Simulation summary

| formula | space group | functional | remark | result | measured |
|---|---|---|---|---|---|
| AgCu$_{2}$NiCl$_{6}$ | R-3, rhombohedral | r2SCAN+U | - | formation energy from the elements -0.72 eV/atom | - |
| UCoP2 | P4/nmm | r²SCAN | - | ρ 9.26 g/cm3 | - |
| Ta$_{2}$FeGa$_{3}$ | P6$_{3}$/mmc, hexagonal | r²SCAN | - | EFG tensor eigenvalue V$_{zz}$ for Ta 3.21 ×10²¹ V/m²; EFG asymmetry (Ta) 0.00; absolute value of the nuclear quadrupole coupling constant of tantalum 246 MHz; highest zero-field quadrupole resonance frequency of the Ta nuclei 52.7 MHz; EFG tensor eigenvalue V$_{zz}$ for Fe 2.67 ×10²¹ V/m²; EFG asymmetry (Fe) 0.00 | - |
| ScRuPtAl | Pmmm | r²SCAN | - | bandwidth of hyperbolic dispersion 0.00 eV; mean imaginary dielectric constant ε₂ due to interband transitions at wavelengths of 800 to 2500 nm 32 | - |
| Sr3In2Ge4 | C2/m | r²SCAN | - | 44 component of the elastic stiffness tensor in Voigt notation 21.8 GPa; 55 component of the elastic stiffness tensor in Voigt notation 28.7 GPa; 66 component of the elastic stiffness tensor in Voigt notation 39.5 GPa; 15 component of the elastic stiffness tensor in Voigt notation -0.8 GPa; 25 component of the elastic stiffness tensor in Voigt notation -5.9 GPa; 35 component of the elastic stiffness tensor in Voigt notation -1.8 GPa | - |
| iron platinum | Pmma, orthorhombic | r²SCAN | - | formation energy from the elements -0.30 eV/atom | FePt (P4/mmm): formation enthalpy -45.9 kJ/mol, or -0.238 eV per atom (give or take 0.02) |
| Pr$_{2}$CoPtO$_{6}$ | P2$_{1}$/c, monoclinic | r2SCAN+U | 4f levels left out | energy above the convex hull 0.0 meV atom⁻¹; ρ 8.41 g/cm3; net magnetic moment excluding 4f moments 0.00 μB per formula unit; DFT+SOC formation energy -2.407 eV/atom | - |
| rhombohedral antimony triiodide | - | r2SCAN+rVV10 shifted to the HSE06 gap | - | refractive index at 589 nm (E ⊥ c) 3.36; refractive index n$_{c}$ at 589 nm 3.16 | refractive index 2.78 (at 670.8 nm, in the basal plane, 298 K), refractive index 2.36 (at 589 nm, along c, 298 K) |